crystal; symmetry; case; functional; remark; mean atomic volume [A^3/atom]; expt.
niobium (Nb); Fddd, orthorhombic; biaxially strained by -0.75% in the (010) plane; LDA; -; 17; unstrained Nb (Im-3m): volume 18.07 Å³/atom (diffraction)
Rb2InBiI6; R3, rhombohedral; under an applied pressure of 2 GPa; HSE06; -; 43; -
V2W2C3; Imm2, orthorhombic; -; PBEsol; -; 11; -
Al5Sb3Se3; Pmm2, orthorhombic; -; r2SCAN-L; -; 28; -
Zr4Au3In; P4/mmm; -; optB88-vdW; -; 20; -
VSnS2Te2; P3m1, trigonal; -; r2SCAN+D3(BJ); -; 25; -
potassium lanthanum sulfide (KLaS2); R-3m, rhombohedral; uniaxially strained by +3% along [1-100]; r2SCAN; -; 30; unstrained KLaS2 (R-3m): volume 28.79 Å³/atom (300 K, diffraction)
IrGe2; P6/mmm; -; HSE06; -; 16; -
MgCd4Te5; R3m; +0.75% uniaxial strain along [1-100]; PBEsol; -; 34; -
InGa3AlN5; R3m, rhombohedral; -; PBEsol; -; 12; -
NaCuC2; P4/mmm; +2% biaxial strain in the (110) plane; r2SCAN; -; 18; -
TaN; P-62m; -; PBEsol; -; 11; volume 11.34 Å³/atom (diffraction)
Rb2K2BeAsP; R3m; -; PET-OMAD-S (machine-learned potential); -; 34; -
Y2HfN3; I4/mmm, tetragonal; -; MACE-MPA-0 (machine-learned potential); -; 14; -
CSi3; P2/m, monoclinic; -; GFN1-xTB (tight binding); doubtful: it relaxed to a cell whose proportions differ from the given one's by over 8%; 15; -
krypton (Kr); P63/mmc, hexagonal; -; LDA; -; 38; -